DFT results

SnGe₃Si₈ in P3m1 by GFN1-xTB (tight binding) => incompressibility 77 GPa
Pb₂ScTaO₆ in P4/mmm, pressure: 4 GPa by DFT (r2SCAN) (remark: doubtful) => electron effective mass m* 0.47 m₀
RuCo₂Ni₂Si₁₀ in I4mm, biaxial ε∥ = -2.25%, (001) plane by SevenNet-0 (machine-learned potential) => mean atomic volume 13.4 A^3/atom
BiO2 in I41/amd by r²SCAN+rVV10 => calculated bandgap 0.00 eV; vs experiment: BiO2 (C2/c): band gap 2.0 eV (powder)
Sr2Fe2O5 in P4/mmm, no spin by DFT (r2SCAN) => near-Fermi-level density of states (DOS, window half-width ≈ 0.2 eV) 1.391 states/eV per atom
Sr2HfPbO6 in Fm-3m by DFT (PBE) => formation enthalpy -2.44 eV atom⁻¹
Hf2Ti3C5 in R-3m by DFT (PBE) => mean atomic volume 11.2 A^3/atom
InNbO₂S₂ in Cmmm by DFT (PBE) => near-Fermi-level density of states (DOS, window half-width ≈ 0.2 eV) 0.262 states/eV per atom
LuNi₂B₂C in I4/mmm, biaxial ε∥ = +1.2%, (110) plane by optB88-vdW => calculated bandgap 0.00 eV; vs experiment: unstrained LuNi2B2C (I4/mmm): band gap 0 eV (a metal, no gap)
BaSr₂Cl₆ in P6̄ by DFT (r2SCAN) => calculated direct band gap 5.126 eV
Pb₂Sn₄SSe₅ in Cm by MACE-MPA-0 (machine-learned potential) => lowest ω_opt(Γ) (< 0 if imaginary) 20.48 cm⁻¹
LaNi4Cu in P-6m2 by DFT (PBEsol) => mean atomic volume 13.9 A^3/atom
Al₈C₃Si₃ in Cm, biaxial ε∥ = +2%, (001) plane by PET-OMat-S (machine-learned potential) => mean atomic volume 16.4 A^3/atom
Pb3ZrTi2O9 in Pm, +2.25% biaxial strain in the (001) plane, other dimensions held by DFT (PBEsol) => E_strained − E_unstrained 9.719 meV atom⁻¹, ⟨σ∥⟩ (tension positive) 5.295 GPa
rutile MgF₂, uniaxially strained by +1.6% along [110] by DFT (r2SCAN) => mh* (harmonic average over directions) 3.128 m₀
Ba₂SrTi₃O₉ in Amm2 by DFT (r2SCAN) => calculated direct band gap 3.019 eV
Mo₂S₃Se, isolated sheet by MACE-MPA-0 (machine-learned potential) => average in-plane Young's modulus of the sheet 137.8 N/m
Sr₂NiCoO₆ in P4/mmm, biaxial ε∥ = -1.2%, (100) plane by PET-OMat-S (machine-learned potential) => E_strained − E_unstrained 2.470 meV atom⁻¹, ⟨σ∥⟩ (tension positive) -2.863 GPa
GeSi₂O₆ in C222, biaxial ε∥ = +1.2%, (100) plane by HSE06@PBE => calculated bandgap 6.55 eV
19H-SiC, uniaxially strained by +1.5% along [0001] by DFT (PBEsol) => E_strained − E_unstrained 3.775 meV atom⁻¹, uniaxial stress σ (positive in tension) 7.812 GPa
Cd3HgZn2Se6 in P3m1, -0.75% biaxial strain in the (0001) plane by DFT (PBE) => mean atomic volume 27.4 A^3/atom
W3MoS8 in Imm2, +1% uniaxial strain along [100] by MACE-MPA-0+D3(BJ) (machine-learned potential) => mean atomic volume 18.1 A^3/atom
CTa2 in P-3m1, on the lattice of CV2 by DFT (PBEsol) => nearest-neighbor distance averaged over all atoms 2.033 angstrom, average Ta-site bond length (3 nearest neighbors) 2.033 angstrom
AlBNAs in P6̄m2 by MACE-MPA-0+D3(BJ) (machine-learned potential) (remark: doubtful: it relaxed to a cell whose proportions differ from the given one's by over 8%) => lowest ω_opt(Γ) (< 0 if imaginary) -275.8 cm⁻¹
Hf₂Ti₂CN₃ in R3̄m by DFT (PBEsol) => mean atomic volume 10.6 A^3/atom
InBN₂ in P3m1 by DFT-LDA => density 6.288 g/cm3, nearest-neighbor distance averaged over all atoms 1.691 angstrom, cell length a 3.013 angstrom, c-axis length 5.160 angstrom, average B-site bond length (4 nearest neighbors) 1.725 angstrom
K₂TaNbO₆ in P4/mmm, uniaxial [100] strain of +4.5%, laterally clamped by DFT-LDA => calculated bandgap 1.49 eV; vs experiment: unstrained KTa0.5Nb0.5O3 (alloy): band gap 3.6 eV
CuGaS₂ in R3m by DFT-LDA => mean atomic volume 16.7 A^3/atom; vs experiment: CuGaS2 (I-42d): volume 18.75 Å³/atom (diffraction)
Ni₃CoAl₆ in P3m1, cell parameters taken from Ru₃CoAl₆ by DFT-LDA => near-Fermi-level density of states (DOS, window half-width ≈ 0.2 eV) 0.416 states/eV per atom
β-NiZn in Pm3̄m, uniaxially strained by -3.6% along [001] by DFT (PBEsol) => near-Fermi-level density of states (DOS, window half-width ≈ 0.2 eV) 0.487 states/eV per atom, Fermi-surface average of vF 5.503 10⁵ m/s, uniaxial stress σ (positive in tension) 0.098 GPa
KSbSeTe, isolated sheet by DFT (PBEsol) => nearest-neighbor distance averaged over all atoms 2.786 angstrom, vertical distance between the top and bottom atoms 9.987 angstrom, cell length a 4.339 angstrom, lattice constant b 4.580 angstrom, average K-site bond length (6 nearest neighbors) 3.257 angstrom
InTeI, isolated sheet, uniaxial strain of +3% parallel to the shortest primitive vector, no Poisson relaxation by RPBE => electron affinity χ 4.24 eV